Compound, Symmetry, Case, Functional, Result, lab value
cubic SrSnO3, Pm-3m, -, DFT (PBEsol), wavenumber of the lowest-lying optical phonon at the Brillouin zone centre (negative if imaginary) 60.70 1/cm, -
Sr-Pt-Zn compound SrPtZn, No. 46, (001) plane strained biaxially by +0.8%, DFT (PBE), a-axis length 4.742 Å; cell length b 7.948 Å; c lattice constant 7.296 Å; crystallographic density Dx 8.409 g cm⁻³; mean nearest-neighbor separation 2.769 Å; minimum first-shell distance around Zn 2.576 Å, -
SrPbSn2O6 (strontium lead tin oxide), No. 121, -, LAK, calculated Eg^dir 3.015 eV, -
HfSnGe2O8, I-4m2, -, DFT (LDA), effective mass of electrons 0.30 m_e, -
Ge2SbAlS5, -, "free-standing 2D crystal, +1.6% in-plane biaxial strain", hybrid DFT (HSE06), calculated Eg^dir 1.034 eV, -
TaNbC2, P4/mmm, -, PET-MAD-S 1.6 (machine-learned potential), single-crystal elastic constant C44 86.14 GPa; Poisson's ratio (Hill) 0.260; longitudinal wave speed cL in a polycrystal 6.121 km/s; polycrystalline shear wave velocity 3.485 km/s; ΘD (elastic) 515.4 K, -
BeMgO2 (beryllium magnesium oxide), No. 156, -, AM05, directionally averaged hole effective mass (harmonic mean) 1.270 m_e, -
Ti-Cu compound TiCu, No. 38, -3% [100] uniaxial strain, DFT (r2SCAN), volume per atom 14.2 Å³/atom, unstrained TiCu (P4/mmm): volume 14.08 Å³/atom (diffraction)
Sc2Sn2O7, Fd-3m, at 3 GPa, DFT (PBEsol), volume per atom 11.5 Å³/atom, -
Co-Ni-Al compound CoNi7Al8, No. 47, (001) plane strained biaxially by +1%, DFT (PBE), a-axis length 2.942 Å; cell length b 5.788 Å; c lattice constant 11.41 Å; crystallographic density Dx 5.858 g cm⁻³; mean nearest-neighbor separation 2.504 Å; minimum first-shell distance around Ni 2.504 Å, -
ZnSbCoO4, No. 95, -, PBE+U, maximum local spin moment 2.660 μB, -
GaB2N2P, Amm2, on the lattice of AlB2N2P, DFT (LDA), directionally averaged hole effective mass (harmonic mean) 0.647 m_e, -